DFT results

In₂GeSe₅ (C222₁) by r²SCAN+rVV10 → volume 28.3 Å3/atom
yttrium platinum selenide (Y₂PtSe₅) (Pbam) by r²SCAN+rVV10 → volume 22.1 Å3/atom
cobalt oxide (CoO) (Ama2) by r²SCAN+U → volume 9.7 Å3/atom; vs expt.: CoO (Fm-3m): volume 9.68 Å³/atom (diffraction)
titanium gold phosphide (TiAuP) (P2₁/m) by r²SCAN+rVV10 → volume 16.3 Å3/atom